{"formula": "ordered Sr0.5Ca0.5Te", "sg": "R3m, rhombohedral", "xc": "optB88-vdW", "energy relative to the P4/mmm phase [meV/atom]": 61.43}
{"formula": "ordered Ta0.5Nb0.5", "sg": "Cmme, orthorhombic", "xc": "HSE06", "remark": "without LO-TO splitting", "maximum zone-center phonon frequency (no LO-TO splitting) [cm-1]": 172}
{"formula": "B11 TiCu", "case": "+1.5% isotropic strain within the (110) plane", "xc": "r²SCAN-L", "cell volume per atom [Å^3/atom]": 14.5, "experimental value": "unstrained TiCu (P4/nmm): volume 14.22 Å³/atom (diffraction)"}
{"formula": "ZrTaFeAl3", "sg": "R3m", "xc": "PBEsol", "incompressibility [GPa]": 146}
{"formula": "Co3Pt6NiPd2", "sg": "P-1, triclinic", "xc": "PBEsol", "mean Pd–neighbor distance (12 nearest neighbors) [Å]": 2.696}
{"formula": "beta-Ga2O3", "sg": "C2/m", "case": "-2.4% uniaxial strain along [100], other dimensions held", "xc": "GLLB-SC", "calculated band gap Eg [eV]": 4.75, "experimental value": "unstrained Ga2O3 (C2/m): band gap 4.8 eV"}
{"formula": "Ta4CuNiAl4", "sg": "Amm2, orthorhombic", "xc": "mBEEF", "density of states within about 0.2 eV of the Fermi energy [states/eV per atom]": 0.562}
{"formula": "BaPdZn2", "sg": "R-3m, rhombohedral", "xc": "LDA", "calculated band gap Eg [eV]": 0.00}